crystal; space group; case; functional; remark; result; lab value
bare Mo(110); -; "C atom (in CH3; bonded to 3 H, and to 3 Mo of the surface; one of 2 alike) of reacted InMe3 (split into CH3In (on Mo) and 2 × CH3 (on Mo)), coverage 0.89 per nm²"; r²SCAN+rVV10; other products may be lower; "minimum C–H bond length 1.11 angstrom; maximum C–H bond length 1.12 angstrom; closest C–Mo contact distance to the surface 2.29 angstrom; d_max(C–Mo) to the surface 2.44 angstrom; vertical offset Δz from the highest non-H atom of the pre-adsorption surface 1.8 angstrom"; -
a Si dangling bond (backed by two Ge and one O) near the interface of HfO2/SiO2 on Si0.75Ge0.25(001) strained to Si; -; 0.4 Å into the Si0.75Ge0.25 from interface 4, the lower (001) face of Si0.75Ge0.25 against SiO2, total charge 0, reaction: among the atoms of Si• + H2S, a step that breaks Hf-S and forms Si-S and Hf-H; HISS + transition-state theory with a kT/h prefactor; "one path at one site in one model; a more direct path may be much lower; not checked against measurements"; "order of magnitude, log10(k/s⁻¹), of the forward rate with zero-point vibrational energy correction at 125 °C 4.1; order of magnitude, log10(k/s⁻¹), of the forward rate with zero-point vibrational energy correction at 400 °C 7.9; base-10 logarithm of the reverse rate constant (s⁻¹) including zero-point energy at 125 °C 9.6; base-10 logarithm of the reverse rate constant (s⁻¹) including zero-point energy at 400 °C 11.2"; -
CH3C(O)O* dissociation to CH2C(O)O* + H* at the (10-11) surface of ruthenium; -; -; harmonic transition-state theory on RPBE//rev-vdW-DF2; -; "log10 of the forward rate constant in s⁻¹ at 200 °C -0.2; log10 of the forward rate constant in s⁻¹ at 300 °C 1.9; log10 of the forward rate constant in s⁻¹ at 400 °C 3.3; log10 of the reverse rate coefficient in s⁻¹ per surface site at 300 °C, for unit coverages of the reacting species 6.2"; -
amorphous indium gallium oxide with an atomic In:Ga ratio of 1:2; -; Ga atom (bonded to 4 O at 1.81 to 1.89 Å) (the 2nd highest in coupling of 3 such), pristine structure from quench run 2; HSE06 on r²SCAN geometries; "such values missed their lab check; a learned potential made the glass"; NQCC C_Q for Ga-71 -15.9 MHz; -
SiBrI2* → SiI2* + Br* on the Si-terminated NbSi2(10-12) surface; -; -; r²SCAN+rVV10//rev-vdW-DF2; "not checked against measurements; the surface itself rearranges"; energy of reaction with all species adsorbed separately -0.79 eV; -
CH2C(C)CH2* → CH2C(C)CH* + H* on the Al-terminated RuAl(100) surface; -; -; optB88-vdW//rev-vdW-DF2; not checked against measurements; energy of reaction with all species adsorbed separately 1.45 eV; -
bcc sodium; -; r2SCAN-optimized geometry; GGA-PBEsol; -; "ballistic conductance per unit area across the (001) plane 0.525 ×10¹⁵ S/m²; ballistic conductance per unit area across the (110) plane 0.525 ×10¹⁵ S/m²; ballistic conductance per unit area across the (111) plane 0.526 ×10¹⁵ S/m²"; -
α-PbO2-type TiO2 with 1 Mg for Ti and 1 W for Ti in 8 formula units; -; lowest arrangement found, stress-free; r²SCAN+rVV10; "this method missed its lab check; these methods wrongly put other TiO2 phases below rutile; the α-PbO2-type cell's phonons weren't tested"; relative phase energy E − E(rutile) -28.0 meV per formula unit; -
amorphous phase of InGaZnO4 (3 K/ps quench); -; "In atom (bonded to 6 O; 3.48 Å from the defect) at an O vacancy holding one H (charge -1; as H on metal; the missing O was bonded to 2 In and 1 Zn; nearest metals Zn at 1.4 Å, Ga at 1.5 Å, In at 2.4 Å, Zn at 2.9 Å and Zn at 3.5 Å)"; LAK on r²SCAN geometries; "such values missed their lab check, which had only other elements; a learned potential made the glass; metals trap two of the electrons, and in HSE06 such forms are almost never as stable as charge +1"; nuclear quadrupole interaction constant C_Q(¹¹⁵In) -126 MHz; -
reaction Al(N(CH3)2)2* + TiCpCl3* → Al(N(CH3)2)2Cl* + TiCpCl2* on Al-terminated γ-TiAl(110); -; -; r²SCAN+rVV10//rev-vdW-DF2; "this method puts whole depositions too far uphill; the energy of spin polarization is rev-vdW-DF2's; the slab's lower magnetic state isn't used"; energy of reaction with all species adsorbed separately -1.31 eV; -
reaction cyclo[C(C)CHCHCHCH]* → CHCHCHC(C)CH* on Ni-terminated δ-Ni2Si(100) (axes b < a < c); -; -; optB88-vdW//rev-vdW-DF2; not checked against measurements; energy of reaction with all species adsorbed separately 0.65 eV; -
α-cristobalite SiO2(101) surface with 4.9 single silanols/nm²; -; "etch step (*O)2SiF2 + HBr(g) → (*O)SiBrF2 + *OH (HBr breaking the Si-O back bond; once the site has reacted with 1 HF), cell area 1.63 nm²"; HSE06-D3(BJ)//r²SCAN+rVV10 with a CCSD(T) cluster correction; r2SCAN+rVV10 missed its lab check on barriers; "activation energy from the adsorbed state 1.76 eV; TS energy relative to isolated reactants 1.33 eV; reverse barrier height 0.96 eV"; -
isolated slab with 6 metal-atom layers built from bulk ferroelectric Pca21 HfO2 in the (001) orientation; -; P ∥ c, 1×2 supercell of area 52 Å², 2 OH⁻/H⁺ adsorbate pairs on the +/− polar faces, 1 Ca on Hf sites plus 1 V_O, dopants in the first cation layer at the − face; r²SCAN+rVV10; "not checked against measurements; sensitive to the arrangement of H"; E_vac offset change vs. undoped film (P+ face minus P− face) 0.04 eV; -
NbRh3; P63/mmc; r2SCAN structure; PBEsol + Boltzmann transport with a constant mean free path; not checked against measurements; "transverse ordinary magnetoresistance Δρ/ρ0 (three-axis mean, B × mean free path = 100 T·nm) 2.0 %; transverse ordinary magnetoresistance Δρ/ρ0 (three-axis mean, B × mean free path = 1000 T·nm) 34 %; longitudinal orbital magnetoresistance Δρ/ρ at Bℓ = 100 T nm, averaged over three axes 0.42 %; longitudinal orbital magnetoresistance Δρ/ρ at Bℓ = 1000 T nm, averaged over three axes 5.6 %"; -
F_i in a-In-Ga-Zn-O (In:Ga:Zn = 2:1:1); -; site where it relaxes to a fluoride ion in the -1 charge state, F coordinated to Ga (2.05 Å) and In (2.41 Å), Fermi level at the CBM, relative to ½F2; DD-PBE0; "a learned potential made the glass; not checked against measurements; one site in one model"; E_form, charge state -1 -2.88 eV; -
reaction Mo(N(CH3)2)3(NH3)* → Mo(N(CH3)2)3* + NH3* on Mo/N-terminated β-Mo2N(001); -; -; RPBE//rev-vdW-DF2; -; activation energy (Ea) relative to the adsorbed reactant state 0.27 eV; -
gas-phase reaction ZrF4(OMe2) → ZrF4 + Me2O; -; -; a collision-limit estimate on ωB97M-V//PBE0-D3(BJ); not checked against measurements; "upper limit of log10 k∞ (k∞ in s⁻¹) at 200 °C 8.1; upper limit of log10 k∞ (k∞ in s⁻¹) at 300 °C 9.7; upper limit of log10 k∞ (k∞ in s⁻¹) at 400 °C 10.8"; -
YBr(NH2) + Br channel of gas-phase YBr2(NH2) dissociation; -; -; B2GP-PLYP-D3(BJ)//ωB97X-D3(BJ); not checked against measurements; bond strength (BDE, 0 K) 4.73 eV; -
aqueous [Pt(C3H4N2)(OH)(H2O)2]⁺; -; "square planar, singlet, ligand bound by 1 ring N, protonated at ring N; ligand, in any protonation state: pyrazole"; B3LYP-D4/C-PCM with no outer waters; -; "d(Pt–N_ring) 1.988 angstrom; bond length R(Pt–OH) 1.987 angstrom; minimum Pt–O(H2O) bond distance 2.087 angstrom; maximum Pt–O distance to coordinated water 2.108 angstrom"; -
a-In–Ga–Zn–O with cation ratio In:Ga:Zn = 1:2:1; -; "O atom (bonded to 1 In, 2 Ga and 1 Zn; 2.60 Å from the defect) at interstitial H (charge -1; as H on metal; nearest metals Zn at 1.7 Å, Ga at 1.9 Å, Ga at 2.5 Å, Ga at 2.8 Å and Zn at 3.1 Å)"; LAK on r²SCAN geometries; "such values missed their lab check; a learned potential made the glass; usually not the lowest form at this charge; includes a lasting rearrangement of the glass"; C_Q (e²qQ/h) of ¹⁷O 1.26 MHz; -
tungsten oxide (W17O47); No. 10; -; rev-vdW-DF2; open d shells are described poorly without a U; cell volume per atom 14 Å³/atom; volume = 13.41 Å³/atom (diffraction)
W; Im-3m; randomly placed interstitial C atoms, 12.0 per 100 lattice sites; GGA-PBEsol; -; "typical nearest-neighbour C–C separation 3.61 angstrom; typical separation of C from its nearest W neighbour 1.97 angstrom; typical nearest-neighbour W–W separation 2.64 angstrom"; -
an N dangling bond (backed by two Ga and one Al) near the interface of SiO2 on the polar faces of Al0.25Ga0.75N; -; 0.8 Å into the Al0.25Ga0.75N from interface 2, the N face, (000-1), of Al0.25Ga0.75N against SiO2, total charge 0, reaction: N• + H2 → N-H + H; HSE06; "one path at one site in one model; the start is hardly a minimum; the reactants have a lower arrangement; not checked against measurements"; "ΔE‡ (forward) 0.01 eV; ΔE = E_final − E_initial -0.75 eV"; -
AsBr2⁻ + O dissociation channel of electron attachment to an isolated AsOBr2 molecule; -; -; r²SCAN-D4//ωB97X-D3(BJ); "not checked against measurements; a ground state's spin is unsure"; minimum energy thermochemically required for the reaction at 0 K 1.83 eV; -
V_OH defect (one H inside an O vacancy) in a-In-Ga-Zn-O with In:Ga:Zn = 2:3:1; -; charge +1, H coordinated by Ga at 1.68 Å and In at 2.00 Å, nearest-neighbour O of H at 2.42 Å; r²SCAN; "a learned potential made the glass; this method's wavenumbers just missed their lab check"; "highest H vibrational frequency in the harmonic approximation 1484 cm^-1; net atomic charge of H from Bader analysis -0.48 e"; -
aqueous etching reaction in which HF acts with H3PO4 to split the Si–N bond of Si(NH2)3-NHSiH3 (a model cluster for Si3N4); -; 3 additional explicit water molecules, 1 M preassociated etchant, associative pathway; ωB97M-V/SMD//B3LYP-D4; this method missed its lab check; "ΔG(TS5) vs. separated reactants (H transfer, 25 °C) -111.6 kJ/mol; free energy of intermediate 5 (adduct) at 25 °C with respect to the separated reactants -121.0 kJ/mol; relative free energy of TS6 (Si-N scission, 25 °C, isolated reactants = 0) -78.4 kJ/mol; product-complex free energy at 25 °C, referenced to the free reactants -127.5 kJ/mol"; -
adsorbate-free rutile-type SnO2(110); -; reaction Sn* + NbF5(g) → [1 Nb in Sn's place, with 1 F adsorbed]* + SnF4(g) at a top Sn atom (originally bonded to 5 O), 1.29 nm² supercell; rev-vdW-DF2//r²SCAN+rVV10; "not checked against measurements; sensitive to the slab's thickness"; reaction energy of the conversion 0.74 eV; -
cleavage of free GeF2(OH)2⁺ into GeF(OH)2 and F with the charge retained on the F fragment; -; -; ωB97M-V//ωB97X-D3(BJ); not checked against measurements; energy of dissociation at 0 K 10.80 eV; -
[Ru(C2H3N3)(OH)(H2O)4]²⁺ in aqueous solution; -; "octahedral, doublet, ligand bound by 1 ring N, protonated at ring N; ligand, in any protonation state: 1,2,3-triazole"; B3LYP-D4/C-PCM with 12 explicit outer waters; -; "average Ru–N(ring) bond length 2.034 angstrom; Ru–O(H) bond length (avg.) 1.965 angstrom; average Ru–Ow bond distance 2.090 angstrom; number of hydrogen bonds donated to outer-sphere water molecules 9; hydrogen-bond number NHB (donor: outer waters, acceptor: solute) 4"; -
dimerized Si(100) (2×1) with a monolayer of H, one on each dimer atom; -; "Si atom (in C6H15O3Si; bonded to 3 O, and to Si of the surface) of the adsorbed product of the step Si-H* + Si(OEt)4 → Si-Si(OEt)3* + EtOH, at a coverage of 0.85/nm²"; r²SCAN ΔSCF on r²SCAN+rVV10 geometries; "not checked against measurements; the product may have lower forms"; "core-level Si 2p3/2 binding-energy shift (relative to Si bonded to 4 O in gaseous Si(OEt)4) -1.53 eV; initial-state part of the Si 2p3/2 shift (relative to Si bonded to 4 O in gaseous Si(OEt)4) 0.48 eV; final-state (screening) part of the Si 2p3/2 shift (relative to Si bonded to 4 O in gaseous Si(OEt)4) -2.01 eV"; -
transition state of the gas-phase reaction Si(CH3)2(N(CH3)2)2 + cyclo[CH2SiH2CH2SiH2] → Si(CH3)2(N(CH3)2)(CH2SiH2CH2SiH2N(CH3)2); -; "singlet path; second reactant: a molecular model of a carbosilane ring of two Si; surface modeled: a low-k organosilicate"; ωB97X-D3(BJ); -; "r_Si–N (forming bond) 1.86 angstrom; BO_Mayer(Si–N) of the forming bond 0.74"; -
aqueous reaction of water with the GeTe model cluster GeH2(OH)-TeGeH3 that breaks the Ge–Te bond; -; microsolvated by 3 additional waters, in pure water, direct adduct-free channel; ωB97M-V/SMD//B3LYP-D4; this method missed its lab check; "ΔG‡ at 25 °C (maximum rise in G from the reactants or any prior minimum) 67.7 kJ/mol; log10(k_Eyring/s⁻¹) per bond at 25 °C in pure water 0.9"; -